{"compound": "Au3TiTe4", "space_group": "P-43m, cubic", "system": "(311) slab", "method": "r2SCAN+rVV10", "E_surf [J/m²]": 0.53}
{"compound": "Tb2H4Se", "space_group": "R-3m, rhombohedral", "method": "PBEsol, with the gap widened to HSE06's", "remark": "4f levels left out", "ion-clamped dielectric constant (Eg increased to the HSE06 value)": 7.5, "total (electronic + ionic) dielectric constant with the gap shifted to that of HSE06": 16.7}
{"compound": "NdBiO2Br2", "space_group": "P4mm, tetragonal", "method": "HSE", "remark": "4f levels left out", "calculated energy band gap [eV]": 3.18}
{"compound": "LaHTe", "space_group": "P-6m2, hexagonal", "system": "(20-21) slab", "method": "r²SCAN", "E_surf [J/m²]": 0.81}
{"compound": "BaFe(PO4)2", "space_group": "C2/m", "method": "r2SCAN+U", "mass per unit volume [g/cm3]": 3.93, "energy above the convex hull of competing phases [meV per atom]": 57, "total density of states (TDOS) at EF [per eV per atom]": 0.24}
{"compound": "Tl2CdGeTe4", "space_group": "I-42m", "method": "G0W0 from r2SCAN (with r2SCAN's spin-orbit coupling added)", "minimum vertical band gap from one-shot GW with spin-orbit coupling [eV]": 0.90, "calculated minimum direct gap minus fundamental gap from G0W0 with spin-orbit coupling [eV]": 0.06}
{"compound": "barite-type BaSeO4", "method": "DD-r2SCANH with spin-orbit coupling", "bandgap difference (lowest direct − fundamental, DD-r2SCANH) [eV]": 0.03}
{"compound": "Cu3ScO6", "space_group": "Cmmm, orthorhombic", "method": "r2SCAN+U", "formation enthalpy [eV per atom]": -1.35}
{"compound": "Ho3ScO6", "space_group": "R-3, rhombohedral", "method": "HSE", "ε_inf": 3.65, "lowest zone-center optical phonon frequency [cm⁻¹]": 88, "highest zone-centre vibrational frequency including the LO shift [cm⁻¹]": 651}
{"compound": "AgHg2BSe4", "space_group": "I-42m, tetragonal", "method": "r2SCAN+rVV10", "formation enthalpy [eV per atom]": -0.17}
{"compound": "Ta5Se2", "space_group": "I4/mmm, tetragonal", "method": "optB86b-vdW", "formation enthalpy [eV per atom]": -0.40}
{"compound": "Zr2Mo2C3", "space_group": "R-3m", "method": "r²SCAN", "shear modulus of elasticity [GPa]": 132, "modulus of elasticity in tension [GPa]": 336}
{"compound": "Sc3Cu2Hg4", "space_group": "P-6", "method": "r²SCAN", "bulk elastic modulus [GPa]": 94}
{"compound": "YTaN2", "space_group": "Pnma, orthorhombic", "method": "r²SCAN", "formation enthalpy [eV per atom]": -1.63}
{"compound": "AlGeO3", "space_group": "P-31m, trigonal", "method": "HSE", "calculated minimum direct band gap [eV]": 5.04}
{"compound": "Ag2Se", "space_group": "P212121", "method": "r2SCAN+rVV10", "calculated energy band gap [eV]": 0.00, "expt.": "band gap 0.2 eV (polycrystal)"}